First-principles data

Cu2Al2S3Se (No. 5) was studied in PET-OMat-S (machine-learned potential), where its bulk modulus equals 77 GPa.

Hf2TiCN2 (Imm2) was studied in PET-OMAD-S (machine-learned potential), where its bulk modulus equals 239 GPa.

MgRuO3 (No. 148) was studied in MACE-MPA-0 (machine-learned potential) (remark: doubtful: it relaxed to a cell whose proportions differ from the given one's by over 8%), where its bulk modulus equals 135 GPa.

Within PET-OMAD-S (machine-learned potential), SrTiO3 (STO) (No. 160) (remark: doubtful: the cell is unstable against strain in DFT) is found to have a bulk modulus of 144 GPa. In experiments on SrTiO3 (cubic perovskite, Pm-3m), the bulk modulus is 177 GPa (resonant ultrasound spectroscopy).

PtInTl (No. 216) was studied in PET-OMAD-S (machine-learned potential), where its bulk modulus equals 88 GPa.

Within MACE-MPA-0 (machine-learned potential), Bh CoPt (No. 187) is found to have a bulk modulus of 231 GPa.

Within SevenNet-l3i5 (machine-learned potential), LaMn3Si2 (No. 191) is found to have a bulk modulus of 101 GPa.

PdAs2O6 (palladium metaarsenate) (No. 162) was studied in PET-OMat-S (machine-learned potential), where its bulk modulus equals 134 GPa.

Within PET-OMat-S (machine-learned potential), HfC (Fm-3m) (on the lattice of TiC) is found to have a bulk modulus of 521 GPa. In the lab, unstrained HfC (rock salt, Fm-3m) shows a bulk modulus of 243 GPa (single crystal, from measured single-crystal elastic constants).

SnPbSi6 (No. 111) (on the lattice of SnGeSi6) was studied in MACE-MPA-0 (machine-learned potential), where its bulk modulus equals 103 GPa.

Ag2O (P-3m1) (on the lattice of Ag2F) was studied in PBE, where its bulk modulus equals 52 GPa.

LaAuSi (No. 109) was studied in SevenNet-0 (machine-learned potential), where its bulk modulus equals 89 GPa.

antifluorite Rb2Se (Fm-3m) was studied in r2SCAN+D3(BJ), where its bulk modulus equals 16 GPa.

PdNi3Si4 (No. 6) was studied in SevenNet-l3i5 (machine-learned potential), where its bulk modulus equals 163 GPa.

InAlN2 (No. 156) was studied in MACE-MPA-0 (machine-learned potential), where its bulk modulus equals 146 GPa.

B1 yttrium antimonide was studied in r2SCAN, where its bulk modulus equals 64 GPa. Experimentally, YSb (Fm-3m) has a bulk modulus of 58 GPa (synchrotron powder X-ray diffraction under pressure).

Within SevenNet-l3i5 (machine-learned potential), NbTaC2 (No. 123) is found to have a bulk modulus of 310 GPa.

SiGe (Imm2) was studied in PBEsol, where its bulk modulus equals 81 GPa.

CsRbCl2 (No. 123) was studied in PBE+D3(BJ), where its bulk modulus equals 18 GPa.

SnSSe (No. 156) (on the lattice of GeSSe) was studied in LDA, where its bulk modulus equals 80 GPa.

Within PBEsol, rock-salt InN (Fm-3m) is found to have a bulk modulus of 180 GPa. Experiment gives it a bulk modulus of 163 GPa (rock-salt, high-pressure phase, zero-pressure value, energy-dispersive XRD).

Within RPBE+D3, zinc-blende GaP (F-43m) is found to have a bulk modulus of 82 GPa. In experiments on it, the bulk modulus is 88 GPa (zincblende).

Rh3Al4 (Cm) was studied in MACE-MPA-0 (machine-learned potential), where its bulk modulus equals 101 GPa.

Within PET-OMAD-S (machine-learned potential), LiIn3 (Pm-3m) (on the lattice of YIn3) is found to have a bulk modulus of 31 GPa.